Crystal, Symmetry, System, Method, Remark, Result, measured
MgLaPd2Ge2, -, "(10-10) slab, ca. 8 Å thick, in the ordered crystal's own setting", GGA-PBEsol, -, density of states within about 0.2 eV of the Fermi level 0.605 states/eV per atom, -
HfPtCuIn, F-43m, "neutral B interstitial, 32-atom cell, from the pure elements", MACE-MPA-0 (machine-learned potential), -, defect formation energy 1.77 eV, -
HfTa2Nb3N6, #187, "point defect S_N (next to 6 Nb), 1 out of 24", BEEF-vdW, -, density of states within about 0.4 eV of the Fermi level 0.241 states/eV per atom, -
delafossite AgAlO2, R-3m, "Ni substituting for Al, 1 in 7", r²SCAN, -, lattice constant a 2.886 Å; lattice constant c 18.36 Å; mean distance from the doped site to its 6 nearest neighbours 1.972 Å; change in volume per atom 0.410 %, -
Cu4Hg2Sn2Te7I, #1, intermediate pair, r²SCAN, -, shortest distance between the two I atoms 4.718 Å, -
Mg2In9Ga, #123, -, GGA-PBEsol, -, density of states within about 0.4 eV of the Fermi level 0.416 states/eV per atom, -
(001) MgZr2N3 surface, #62, film thickness 9.5 Å, HSE, -, density of states within about 0.2 eV of the Fermi level 0.219 states/eV per atom, -
Y8Pt3PSe4, #166, "point defect V_Y⁰ (next to 3 Pt and 3 Se), 32-atom supercell, referenced to the pure elements", HSE, doubtful: it includes the strain energy of another functional's geometry, defect formation energy 2.08 eV, -
β-PdCu, -, "point defect Cr_Cu, 1 out of 16", GGA-PBEsol, doubtful, density of states within about 0.4 eV of the Fermi level 0.763 states/eV per atom, -
Zr6MoW3, Amm2, -, r²SCAN, -, volume 19.8 Å³ per atom, -
Mn2Au3Al, #99, "point defect V_Au⁰ (next to 5 Au and 5 Mn), simulation box of 24 atoms", r²SCAN, -, mean outward shift of the defect site's first shell of neighbours -0.070 Å; largest shift of a host atom 0.107 Å, -
Tl2MnSnTe4, #121, -, MACE-MPA-0 (machine-learned potential), not the ground state, volume 34.3 Å³ per atom, "volume = 31.72 Å³/atom (175 K, diffraction)"
Ca3BSbO3, #194, "point defect Ge_B, 1 out of 6", PBEsol+D3(BJ), -, net spin moment of the cell 1.002 μB; largest spin moment on one atom 0.196 μB, -
SrCaCr2O8, #119, "point defect V_O⁰ (site 2 of 2), simulation box of 36 atoms", HSE, -, theoretical widest gap near the Fermi level 1.982 eV; theoretical gap between filled and empty levels 1.982 eV; net spin moment of the cell 2 μB; largest spin moment on one atom 1.476 μB, -
Ba2AuP, #160, -, SevenNet-0 (machine-learned potential), -, volume 38.8 Å³ per atom, -
orthorhombic Ba2In2O5, -, "point defect Pb_In (6-fold site), 1 out of 8", r²SCAN, doubtful, net spin moment of the cell 0.111 μB; largest spin moment on one atom 0.021 μB, -
(110) HgGeSe surface, #31, film thickness 6.6 Å, r²SCAN, -, electron affinity 4.03 eV, -
KScO2, #194, -, r2SCAN+D3(BJ), -, volume 13.4 Å³ per atom, -
Ga2Al3N5, I4/mmm, "In substituting for Al (site 1 of 2), 1 in 15", DD-RSH-CAM, -, theoretical widest gap near the Fermi level 3.965 eV; theoretical gap between filled and empty levels 3.965 eV, "Ga2Al3N5 (alloy, P63mc): band gap = 5.0 eV (film, 10 K, band-edge photoluminescence peak)"
Mn3Cr2Fe3Co3Si5, #160, -, r²SCAN, doubtful, energy of formation -0.29 eV per atom, -
(11-20) SrNiAl2 surface, #166, film thickness 12.5 Å, OFR2, doubtful: it includes the strain energy of another functional's geometry, surface energy 1.13 J/m², -
Ag2RhCl6, #148, "point defect V_Rh⁰, 36-atom supercell, referenced to the pure elements", r2SCAN+D3(BJ), -, defect formation energy 3.00 eV, -
Ti3Sn, #221, "point defect Na_Sn, 1 out of 8", r²SCAN, -, substitution energy 3.87 eV, -
ferroelectric LiNbO3, R3c, "Te substituting for Nb, 25% Te", r²SCAN, -, theoretical widest gap near the Fermi level 2.314 eV; theoretical gap between filled and empty levels 0.000 eV, "LiNbO3 (R3c): optical gap = 3.72 eV (single crystal, undoped)"